## Cs2HgCl4 (space group Pnma)
PBE0 results
volume: 39 Å³/atom
lab value: volume = 35.14 Å³/atom (diffraction)

## θ-Fe3C
PBEsol, at 300 K with vibrations, on the crystal relaxed again in that results
volume: 9 Å³/atom
lab value: volume = 9.67 Å³/atom (140 K, diffraction)

## V5Si3 (space group I4/mcm)
PET-OMATPES (a learned potential that was trained on r²SCAN), at its own relaxed structure and not DFT's results
volume: 13 Å³/atom
lab value: volume = 13.21 Å³/atom (diffraction)

## orthorhombic K2O2 (potassium oxide) (space group Cmce, #64)
vdW-DF3-opt2 results
volume: 19 Å³/atom
lab value: volume = 19.10 Å³/atom (diffraction)

## Y5Sn3 (space group P63/mcm)
MS2 results
volume: 29 Å³/atom
lab value: volume = 28.03 Å³/atom (diffraction)

## monoclinic InBr3 (indium bromide) (space group C2/m, #12)
vdW-DF-cx results
volume: 31 Å³/atom
lab value: volume = 30.33 Å³/atom (diffraction)

## rhombohedral TlBiTe2 (thallium bismuth telluride) (space group R-3m, #166)
HSE06+D3 results
volume: 33 Å³/atom

## CoCO3 (space group R-3c)
revPBE+D3 results
remark: D3 may have made this false
volume: 9 Å³/atom
lab value: volume = 9.37 Å³/atom (diffraction)

## tetragonal AgInS2
r²SCAN results
volume: 25 Å³/atom
lab value: volume = 24.16 Å³/atom (diffraction)

## alpha-Bi
HSE results
volume: 36 Å³/atom
lab value: volume = 35.38 Å³/atom (diffraction)

## rock-salt KCl (space group Fm-3m)
MS2 results
volume: 31 Å³/atom
lab value: volume = 31.15 Å³/atom (diffraction)

## jalpaite Ag3CuS2
GGA-PBE results
volume: 19 Å³/atom
lab value: volume = 18.41 Å³/atom (diffraction)